## trigonal Ga2AlN3 [P3m1, trigonal]
GW (G₀W₀@PBE) results
calculated energy band gap: 3.38 eV
measured: Ga2AlN3 (alloy, P63mc): band gap 4.09 eV (film, photoluminescence peak)

## tetragonal disodium peroxide (NaO) [P42/mmc, tetragonal]
r²SCAN results
V/N: 15.9 A^3/atom
measured: NaO (P-62m): volume 12.40 Å³/atom (diffraction)

## trigonal Cd2SeTe [P3m1, trigonal]
PBE0 results
calculated Eg^dir: 1.450 eV

## GeO2 [C2221]
PBEsol results
average electron effective mass: 0.48 m_0